Simulation summary

Si<sub>Ge</sub> in Li<sub>2</sub>SnGeS<sub>4</sub> in Cm (1 out of 4) was studied in CAM-B3LYP, where its computed widest DOS gap near the Fermi level E<sub>F</sub> equals 5.378 eV and its computed E<sub>LUMO</sub> − E<sub>HOMO</sub> equals 5.378 eV. Within DFT-r2SCAN, neutral Vac<sub>Cd</sub> (next to 4 S) in MgCd<sub>2</sub>S<sub>2</sub>Te in P3m1 (24 atoms per supercell) is found to have an average outward breathing displacement of the defect's nearest neighbours of -0.021 angstrom and a largest displacement of a host atom of 0.193 angstrom. Ga<sub>2</sub>AlAs<sub>2</sub>Sb in P3m1 was studied in DFT-r2SCAN, where its a-axis length equals 4.113 angstrom and its cell length c equals 20.38 angstrom. Within DFT-r2SCAN, Re<sub>Si</sub> in ThSi2-type YSi<sub>2</sub> in I4<sub>1</sub>/amd (1 out of 20) is found to have an energy of substitution of -0.19 eV. the Mn<sub>5</sub>Fe<sub>2</sub>Ni<sub>3</sub>(101) surface in P4/mmm (slab thickness = 11.2 Å) was studied in DFT-HSE06 (remark: doubtful: the cells may be in different spin or electronic states, so their differences needn't come from the stated change), where its net spin moment equals 2.46 Bohr magnetons per atom. Cd6ZnHg3Se2Te8 in Pm was studied in AK13, where its directionally averaged hole effective mass (harmonic mean) equals 0.271 m_e. Within DFT-HSE06, the KMnSbI<sub>6</sub>(11-20) surface in P312 (slab thickness = 7.6 Å) is found to have an average distance from each atom to its closest neighbor of 2.822 angstrom, a film thickness (nucleus to nucleus) of 6.866 angstrom and a shortest nearest-neighbor distance of 2.638 angstrom. Cr<sub>Mn</sub> in tetragonal spinel MnV<sub>2</sub>O<sub>4</sub> in I4<sub>1</sub>/amd (1 out of 4) was studied in DFT-r2SCAN (remark: not the ground state), where its a-axis length equals 6.185 angstrom, its cell length c equals 7.881 angstrom, its mean dopant–neighbour distance over the 4 closest atoms equals 1.977 angstrom and its volumetric strain based on volume per atom equals -1.447 %. Within DFT-HSE06, Pt<sub>Al</sub> in H-phase Ti<sub>2</sub>AlN (12.5% Pt substitution) is found to have a N(E) within ~0.4 eV of E<sub>F</sub> of 0.322 states/eV per atom. Hf<sub>3</sub>Ti<sub>2</sub>C<sub>2</sub>N<sub>3</sub> in Imm2 was studied in HSE12, where its computed electronic band gap equals 0.00 eV. Within DFT (LDA), Ti<sub>6</sub>AuGa<sub>5</sub> in Immm (remark: doubtful: it includes the strain energy of another functional's geometry) is found to have a formation energy per atom of -0.53 eV per atom. the Ru<sub>3</sub>RhAl<sub>4</sub>(100) surface in I4/mmm (slab thickness = 8.4 Å) was studied in DFT-PBEsol, where its electron work function equals 4.79 eV. Within N12, neutral Ge<sub>Ga</sub> (site 3 of 3) in Sr<sub>2</sub>Zn<sub>3</sub>Ga<sub>4</sub>Ge in P-4m2 (30 atoms per supercell, pure elements as reference) (remark: doubtful: it includes the strain energy of another functional's geometry) is found to have an E<sub>f</sub> of 0.13 eV. MgSc<sub>3</sub>Zn in Cmcm was studied in PET-OMat-S (machine-learned potential), where its volume equals 21.7 Å3/atom. Within DFT-r2SCAN, Co<sub>3</sub>SiGe in Cm is found to have a volume of 11.9 Å3/atom. Zr<sub>5</sub>Ni<sub>2</sub>Pt in P-4m2 was studied in SevenNet-0 (machine-learned potential), where its modulus of rigidity (Hill average) equals 20.26 GPa, its Young's modulus (Voigt–Reuss–Hill average) equals 57.45 GPa, its single-crystal elastic constant C11 equals 151.6 GPa, its single-crystal elastic constant C12 equals 87.80 GPa, its single-crystal elastic constant C13 equals 89.69 GPa and its single-crystal elastic constant C33 equals 232.4 GPa. the La<sub>3</sub>GaO(110) surface in P4/mmm (slab thickness = 5.3 Å) was studied in DFT-PBEsol, where its electron work function equals 2.81 eV. In experiments on ZnSiN2 (Pna21), a = 5.246, b = 6.28, c = 5.022 Å (powder XRD, on the paper's own axes). Within DFT-HSE06, orthorhombic ZnSiN2 in Pna21 is found to have an a-axis length of 5.239 angstrom, a b-axis length of 6.264 angstrom and a cell length c of 5.019 angstrom. Within DFT-r2SCAN, Co<sub>2</sub>Ge in Pnma is found to have a volume of 11.3 Å3/atom. the Ca<sub>2</sub>PbSnO<sub>6</sub>(010) surface in P2<sub>1</sub>/c (slab thickness = 11.6 Å) was studied in AM05, where its EA equals 4.96 eV. Li<sub>Zr</sub> in cubic BaZrO<sub>3</sub> (1 out of 8) was studied in HISS (remark: doubtful), where its total spin moment per cell equals 2.998 μB. Within DFT-r2SCAN, Ti<sub>6</sub>V<sub>2</sub>CN<sub>3</sub> in Cm is found to have an a-axis length of 9.678 angstrom, a b-axis length of 4.044 angstrom, a cell length c of 8.371 angstrom and a β (conventional cell) of 115.6 °. BaPtTeO<sub>6</sub> in P312 was studied in DFT-PBEsol, where its lowest q = 0 optical phonon frequency ν<sub>opt</sub> (minus sign if imaginary) equals 90.00 1/cm. Within DFT-HSE06, the (11-20) surface of CsTlTe in P3m1 (14.9 Å film) is found to have a computed lowest direct bandgap of 1.808 eV. the Cr<sub>2</sub>GaN(11-20) surface in R3m (slab thickness = 8.5 Å) was studied in HSEsol (remark: doubtful: differences from other cells or methods may come from unequal k-meshes, smearings or other settings), where its highest spin moment of any atom equals 2.546 μB. Within r2SCAN+rVV10, Ag<sub>2</sub>SiSe<sub>3</sub> in P2<sub>1</sub>/c is found to have an electron effective mass of 0.17 m_e. Within WC, a (11-20) film of Sc4Pt2CuZn (about 9 Å thick ({110} on the underlying cubic axes), with Ni for the outermost Cu) is found to have an electron work function of 3.01 eV. Within DFT-PBEsol, the (001) surface of U2RuC2 in I4/mmm (6.2 Å film) is found to have an average distance from each atom to its closest neighbor of 2.257 angstrom, a film thickness (nucleus to nucleus) of 4.291 angstrom and a shortest nearest-neighbor distance of 2.145 angstrom. the LuLaO<sub>2</sub>(11-20) surface in R-3m (slab thickness = 8.4 Å) was studied in DFT-r2SCAN, where its average distance from each atom to its closest neighbor equals 2.317 angstrom, its film thickness (nucleus to nucleus) equals 6.947 angstrom and its shortest nearest-neighbor distance equals 2.162 angstrom. Neutral H<sub>i</sub> in Ti<sub>5</sub>Ru<sub>4</sub>Al in P4/mmm (40 atoms per supercell, pure elements as reference) was studied in SG4 (remark: doubtful: it includes the strain energy of another functional's geometry), where its E<sub>f</sub> equals 0.22 eV. Within r2SCAN+rVV10, TiRh<sub>3</sub> in P6<sub>3</sub>/mmc is found to have a N(E) within ~0.4 eV of E<sub>F</sub> of 0.800 states/eV per atom. Pb<sub>Ga</sub> (site 1 of 5) in In<sub>3</sub>Ga<sub>5</sub>P<sub>2</sub>As<sub>6</sub> in P1 (1 out of 10) was studied in DFT-PBEsol, where its computed E<sub>LUMO</sub> − E<sub>HOMO</sub> equals 0.000 eV.